First-principles data

monoclinic SbBrO$_2$F$_6$ [P2/c]; r2SCAN+rVV10 shifted to the HSE06 gap; refractive index at 589 nm (along b): 1.59; refractive index at 589 nm (at 10° from a): 1.62; refractive index at 589 nm (nearly perpendicular to the ab plane): 1.89
monoclinic LiPuI$_3$ [P2$_1$/m]; r2SCAN+rVV10 shifted to the HSE06 gap; refractive index at 589 nm (at 20° from c): 1.86; refractive index at 589 nm (along b): 1.94; refractive index at 589 nm (at 17° from a): 2.17
orthorhombic CaTi$_2$O(PO$_4$)$_2$ [Pnma]; r2SCAN+U shifted to the HSE06 gap; refractive index at 589 nm (along a): 1.81; refractive index at 589 nm (along b): 1.80; refractive index at 589 nm (along c): 1.78
SrPtH2Cl8 [P-1]; r2SCAN+rVV10 shifted to the HSE06 gap; refractive index at 589 nm (at 33° from a): 1.92; refractive index at 589 nm (at 33° from b): 1.94; refractive index at 589 nm (at 22° from c): 2.01
monoclinic LiScSi$_2$O$_6$ [P2$_1$/c]; r2SCAN shifted to the HSE06 gap; refractive index at 589 nm (at 23° from a): 1.68; refractive index at 589 nm (along b): 1.69; refractive index at 589 nm (at 35° from c): 1.69 [experimental value: LiScSi2O6 (C2/c): refractive index = 1.702 (at 589 nm, least principal value, optical measurement)]
tetragonal AgCd$_2$AlO$_4$ [I$\bar{4}$2m]; r2SCAN shifted to the HSE06 gap; refractive index at 589 nm (across c): 2.24; refractive index at 589 nm (along c): 2.05
tetragonal LiNd$_5$Se$_8$ [I$\bar{4}$]; r2SCAN+rVV10 shifted to the HSE06 gap; refractive index at 589 nm (across c): 3.18; refractive index at 589 nm (along c): 3.21
kesterite Cu$_2$BeSnSe$_4$; r2SCAN shifted to the HSE06 gap; refractive index at 589 nm (across c): 4.09; refractive index at 589 nm (along c): 4.06
BaNiCl5 [Immm]; r2SCAN+U+rVV10 shifted to the HSE06 gap; refractive index at 589 nm (along a): 1.95; refractive index at 589 nm (along b): 2.65; refractive index at 589 nm (along c): 2.89
Cs3TlCo2F8 [P-3m1]; r2SCAN+U shifted to the HSE06 gap; refractive index at 589 nm (across c): 1.57; refractive index at 589 nm (along c): 1.58
orthorhombic Pm$_2$O$_2$(CO$_3$) [Cmcm]; r2SCAN shifted to the HSE06 gap; refractive index at 589 nm (along a): 1.82; refractive index at 589 nm (along b): 1.92; refractive index at 589 nm (along c): 1.90
tetragonal BiGa$_2$Se$_4$ [P4/nnc]; r2SCAN shifted to the HSE06 gap+SOC; refractive index at 589 nm (across c): 3.62; refractive index at 589 nm (along c): 3.36
Na2BeGeAs2 [P3m1]; r2SCAN shifted to the HSE06 gap; refractive index at 589 nm (across c): 4.13; refractive index at 589 nm (along c): 3.32
triclinic C$_{34}$H$_{28}$O$_2$ [P$\bar{1}$]; r2SCAN+rVV10 shifted to the HSE06 gap; refractive index at 589 nm (at 13° from a): 1.75; refractive index at 589 nm (at 30° from c): 1.83; refractive index at 589 nm (at 49° from b): 1.96
triclinic C$_5$H$_6$N$_3$Br [P$\bar{1}$]; r2SCAN+rVV10 shifted to the HSE06 gap; refractive index at 589 nm (at 29° from a): 1.54; refractive index at 589 nm (at 40° from c): 1.83; refractive index at 589 nm (at 17° from b): 2.08
Na2ThAs2 [P-3m1]; r2SCAN+rVV10 shifted to the HSE06 gap; refractive index at 589 nm (across c): 4.53; refractive index at 589 nm (along c): 3.58
Na3MnH7 [Fmm2]; r2SCAN shifted to the HSE06 gap; refractive index at 589 nm (along a): 1.82; refractive index at 589 nm (along b): 1.77; refractive index at 589 nm (along c): 1.80
Ac2 Ca3 N6 Pu1 [C2/m, No. 12]; r2SCAN shifted to the HSE06 gap; refractive index at 589 nm (at 18° from c): 2.77; refractive index at 589 nm (at 37° from a): 2.92; refractive index at 589 nm (along b): 3.31
monoclinic C$_8$H$_{16}$Cl$_2$S$_2$Se [C2/c]; r2SCAN+rVV10 shifted to the HSE06 gap; refractive index at 589 nm (at 10° from c): 1.79; refractive index at 589 nm (along b): 2.11; refractive index at 589 nm (at 31° from a): 2.19
Sr4N2Te [Cmcm]; r2SCAN+rVV10 shifted to the HSE06 gap; refractive index at 589 nm (along a): 2.59; refractive index at 589 nm (along b): 2.86; refractive index at 589 nm (along c): 3.05
Cs3PbHg2Cl9 [P-3m1]; r2SCAN+rVV10 shifted to the HSE06 gap; refractive index at 589 nm (across c): 2.15; refractive index at 589 nm (along c): 2.19
monoclinic In$_2$SiSeS$_2$ [C2/m]; r2SCAN+rVV10 shifted to the HSE06 gap; refractive index at 589 nm (at 13° from a): 3.53; refractive index at 589 nm (along b): 3.57; refractive index at 589 nm (at 45° from c): 3.87
LiClO4·3H2O [P63mc]; r2SCAN+rVV10 shifted to the HSE06 gap; refractive index at 589 nm (across c): 1.56; refractive index at 589 nm (along c): 1.52 [experimental value: refractive index = 1.483 (at 589 nm, in the basal plane), refractive index = 1.447 (H4_18, at 589 nm, along c)]
monoclinic C$_{15}$H$_{11}$BF$_2$N$_2$ [C2/c]; r2SCAN+rVV10 shifted to the HSE06 gap; refractive index at 589 nm (at 16° from c): 1.65; refractive index at 589 nm (along b): 2.08; refractive index at 589 nm (at 28° from a): 3.34
tetragonal PaWO$_4$ [I$\bar{4}$m2]; r2SCAN+U shifted to the HSE06 gap; refractive index at 589 nm (across c): 2.49; refractive index at 589 nm (along c): 2.84
trigonal AlSiAsSe [P3m1]; r2SCAN+rVV10 shifted to the HSE06 gap; refractive index at 589 nm (across c): 3.18; refractive index at 589 nm (along c): 2.90
TiVO4 [Cmmm]; r2SCAN+U shifted to the HSE06 gap; refractive index at 589 nm (along a): 2.63; refractive index at 589 nm (along b): 2.60; refractive index at 589 nm (along c): 2.71
monoclinic MnSb$_2$F$_8$ [C2/m]; r2SCAN+U+rVV10 shifted to the HSE06 gap; refractive index at 589 nm (at 6° from c): 1.65; refractive index at 589 nm (at 3° from b): 1.73; refractive index at 589 nm (nearly perpendicular to the bc plane): 1.73
monoclinic Gd$_2$Cu(SeO$_3$)$_4$ [P2$_1$/c]; r2SCAN shifted to the HSE06 gap; refractive index at 589 nm (nearly perpendicular to the bc plane): 1.87; refractive index at 589 nm (along b): 1.88; refractive index at 589 nm (at 3° from c): 1.94
monoclinic K$_2$Hg$_2$TeO$_6$ [C2/m]; r2SCAN shifted to the HSE06 gap; refractive index at 589 nm (nearly perpendicular to the ab plane): 1.88; refractive index at 589 nm (at 10° from a): 2.07; refractive index at 589 nm (along b): 2.09
triclinic TcHBrCl$_6$ [P1]; r2SCAN+rVV10 shifted to the HSE06 gap; refractive index at 589 nm (at 51° from b): 1.96; refractive index at 589 nm (at 21° from a): 2.01; refractive index at 589 nm (nearly perpendicular to the ab plane): 2.52
Al1 Na1 Rb2 Sb2 [Ibam, No. 72]; r2SCAN+rVV10 shifted to the HSE06 gap; refractive index at 589 nm (along a): 3.40; refractive index at 589 nm (along b): 3.20; refractive index at 589 nm (along c): 3.49